DFT results

Ta2CSb2 in R-3m
functional: r2SCAN+rVV10
occupation n_5p per Sb atom: 3.2
DOS-weighted average of E − EF over occupied Sb 5p states: -3.25 eV

Sc2Hf6Zr in C2/m
functional: DFT-r2SCAN
bandwidth of hyperbolic dispersion: 0.00 eV
average imaginary part of the interband relative permittivity (800–2500 nm): 41

ScMgAu2Al2 in P-3m1
functional: DFT-r2SCAN
bulk modulus B0: 96 GPa

Sr3Co2WO9 in C2/m
functional: r2SCAN+U
me* (6° from a*): 1.6 m_0
electron mass 6° off the c-axis: 3.4 m_0
electron effective mass along b: 6.2 m_0

LaInPo2 in Amm2
functional: r2SCAN shifted to the HSE06 gap+SOC
n(0): 5.32
high-frequency dielectric constant: 28.3
index of refraction at 589 nm: 3.33
optical anisotropy Δn in the long-wavelength limit: 2.099
birefringence (λ = 589 nm): 1.779
E_onset (direct absorption, α = 1/μm): 0.31 eV

FeTi6S12 in C2/m
functional: DFT-r2SCAN
stiffness coefficient c46: -10.1 GPa

Mn(BH4)2 in I4_1/acd
functional: DFT-HSE06
calculated minimum direct band gap: 5.30 eV

LaYMgAl in F-43m
functional: DFT-r2SCAN
remark: metallic, and in good metals electrons carry most of the heat
electronic thermal conductivity κe at 300 K estimated using the Wiedemann-Franz law: 12 W/(m K)
B/G: 1.45
longitudinal wave speed cL: 4.69 km s⁻¹
shear-wave speed cs: 2.81 km s⁻¹
vm: 3.11 km s⁻¹
θ_Debye: 308 K
lower limit of lattice thermal conductivity: 0.64 W/(m K)

Ag4ZnIn in P4/mmm
functional: DFT-r2SCAN
atomic volume: 18 Å³ per atom

VBO4 in I-4
functional: GW (G0W0@r2SCAN)
quasiparticle renormalization factor Z at the VBM: 0.73
quasiparticle weight at the conduction band minimum: 0.72

Hf9InAl2 in P4/mmm
functional: DFT-r2SCAN
bandwidth of hyperbolic dispersion: 0.00 eV
average imaginary part of the interband relative permittivity (800–2500 nm): 49

MgFe2O4 in C2/m
functional: r2SCAN+U
atomic volume: 10 Å³ per atom
experiment: MgFe2O4 (P4122): volume = 9.98 Å³/atom (diffraction)

Sc3Ru4Sn in R-3m
functional: DFT-r2SCAN
remark: metallic, and in good metals electrons carry most of the heat
B/G: 2.28
longitudinal wave speed cL: 5.60 km s⁻¹
shear-wave speed cs: 2.94 km s⁻¹
vm: 3.29 km s⁻¹
θ_Debye: 387 K
lower limit of lattice thermal conductivity: 1.0 W/(m K)

LaMg2Au2Zn2 in R-3m
functional: DFT-r2SCAN
400–700 nm absorption cross section per volume of a sphere in water in the small-particle limit: 26 μm²/μm³
700–1350 nm absorption cross section per volume of a sphere in water in the small-particle limit: 5.7 μm²/μm³

BaPdAl9 in P6_3/mmc
functional: DFT-r2SCAN
bandwidth of hyperbolic dispersion: 0.00 eV
average imaginary part of the interband relative permittivity (800–2500 nm): 60

Ba3Ga2Te6 in C2/c
functional: r2SCAN+rVV10
dNN(Ga–Te): 2.59 angstrom
dNN(Ba–Te): 3.45 angstrom

Sr3Fe2NbO9 in P-3m1
functional: r2SCAN+U
D(EF): 0.085 per eV per atom

Nb2Si2O8(SO4) in Cc
functional: DFT-r2SCAN
stiffness coefficient c46: -11.6 GPa

Au4Ga3 in I4/mmm
functional: DFT-r2SCAN
atomic volume: 17 Å³ per atom

Nd2OSeF2 in P6_3/m
functional: DFT-r2SCAN
ΔEf: -3.7 eV/atom

FeCuZn4 in Cmmm
functional: DFT-r2SCAN
real part of the dielectric constant at a wavelength of 633 nm: -0.72
imaginary permittivity ε″ at 633 nm: 23

Y3ScO in Pm-3m
functional: DFT-r2SCAN
d(log moment)/d(log volume): 1.35
bulk modulus: 65.4 GPa

CsAl3(Se2O5)3(SeO3)2 in P-62c
functional: DFT-r2SCAN
occupation n_5p per Cs atom: 6.0
occupied Cs 5p band center relative to the valence band maximum: -6.03 eV
occupation n_3p per Al atom: 0.7
occupied Al 3p band center relative to the valence band maximum: -4.99 eV
occupation n_4p per Se atom: 2.1
occupied Se 4p band center relative to the valence band maximum: -5.07 eV

Hf6InBi in Pm-3
functional: DFT-r2SCAN
minimum Hf–Hf interatomic distance: 2.77 angstrom
dNN(Hf–In): 3.13 angstrom
dNN(Hf–Bi): 3.14 angstrom

Mg4Pt3Ag in R-3m
functional: DFT-r2SCAN
occupation n_5d per Pt atom: 9.5
DOS-weighted average of E − EF over occupied Pt 5d states: -3.23 eV
occupation n_4d per Ag atom: 9.9
DOS-weighted average of E − EF over occupied Ag 4d states: -5.52 eV

NiRh2B2 in C2/c
functional: DFT-r2SCAN
D(EF): 0.54 per eV per atom

Cs3CrF7 in Pbam
functional: r2SCAN+U
average QTAIM charge of Cs: 0.93 e
average QTAIM charge of Cr: 2.32 e
average QTAIM charge of F: -0.73 e

ZnGaCl4 in P-1
functional: DFT-HSE06
calculated minimum direct band gap: 4.38 eV
calculated Eg^SOC: 4.24 eV

C22H30N2O12 in P-1
functional: r2SCAN+rVV10
calculated electronic band gap: 3.0 eV

Y3Ga in Immm
functional: DFT-r2SCAN
occupation n_4d per Y atom: 2.0
DOS-weighted average of E − EF over occupied Y 4d states: -1.19 eV
occupation n_4s per Ga atom: 1.2
DOS-weighted average of E − EF over occupied Ga 4s states: -6.29 eV
occupation n_4p per Ga atom: 2.4
DOS-weighted average of E − EF over occupied Ga 4p states: -1.83 eV

CoPdAs6 in C2/m
functional: DFT-r2SCAN
electric field gradient Vzz at Co: -2.15 ×10²¹ V/m²
η of the EFG at Co: 0.48
Co quadrupolar coupling magnitude: 21.8 MHz
position of the highest-frequency peak in the cobalt NQR spectrum: 4.56 MHz

C28H22N8O6 in P-1
functional: DFT-HSE06
calculated minimum direct band gap: 4.01 eV
calculated Eg^SOC: 3.98 eV